Calculated properties

Mg3TaRh4 in R-3m; rMS-RPBEl; mean atomic volume: 15.2 Å3/atom
D022 Mn3Ge; CHGNet 0.3.0 (machine-learned potential) (remark: not the ground state); mean atomic volume: 11.8 Å3/atom
1T-tin diselenide, +4.5% uniaxial deformation along [11-20]; PET-OMat-S+D3(BJ) (machine-learned potential) (remark: doubtful: it relaxed to a cell whose proportions differ from the given one's by over 8%); mean atomic volume: 25.3 Å3/atom [observed: unstrained SnSe2 (P-3m1): volume = 25.74 Å³/atom (diffraction)]
MgHg3S2Te2 in Pm, +1.6% biaxial strain in the (001) plane; SevenNet-l3i5 (machine-learned potential); mean atomic volume: 31.3 Å3/atom
Ti2Au in I4/mcm; r²SCAN; mean atomic volume: 17.6 Å3/atom
SrYGa2 in #38; WC; mean atomic volume: 26.4 Å3/atom
GaAlTeS in P3m1, -1.6% biaxial strain in the (0001) plane; r2SCAN+rVV10; mean atomic volume: 25.5 Å3/atom
Al2S2Te in #109; r²SCAN; mean atomic volume: 25.8 Å3/atom
LaPdAs in #109; SevenNet-0 (machine-learned potential); mean atomic volume: 23.0 Å3/atom
Al3AsSb2 in #186; PET-OMat-S (machine-learned potential); mean atomic volume: 27.9 Å3/atom
NaLiMgS2 in #119; PBEsol; mean atomic volume: 20.1 Å3/atom
zinc-blende SiGe in F-43m; GFN1-xTB (tight binding); mean atomic volume: 23.1 Å3/atom
In2Ga4PSb5 in #156; HSE06; mean atomic volume: 29.3 Å3/atom
Cu2SiSeS3 in P1; PBEsol; mean atomic volume: 18.6 Å3/atom
In3Al2As5 in #160; MACE-MPA-0 (machine-learned potential); mean atomic volume: 27.0 Å3/atom
InGa4PBi4 in #160; HSE06; mean atomic volume: 30.8 Å3/atom
Nb2Ni in #69; HSEsol; mean atomic volume: 14.9 Å3/atom
oxygen (O) in #63; BLYP+D3(BJ); mean atomic volume: 12.0 Å3/atom
Ba3V2O8 in R-3m, at 8 GPa; LDA; mean atomic volume: 13.9 Å3/atom [observed: Ba3V2O8 (R-3m) at ambient pressure: volume = 15.79 Å³/atom (diffraction)]
Mg3Ti4Al in P4/mmm; HSE06; mean atomic volume: 17.9 Å3/atom
Sn2PAs in #160; TM; mean atomic volume: 31.2 Å3/atom
HfRuIrAl in #216, +2% uniaxial deformation along [111]; HSE06; mean atomic volume: 15.2 Å3/atom
zircon scandium vanadate; optB88-vdW; mean atomic volume: 11.9 Å3/atom [observed: volume = 11.79 Å³/atom (296 K, diffraction)]
Ge2N2O in #36, +2% uniaxial deformation along [010]; LDA; mean atomic volume: 13.8 Å3/atom [observed: unstrained Ge2N2O (Cmc21): volume = 13.68 Å³/atom (diffraction)]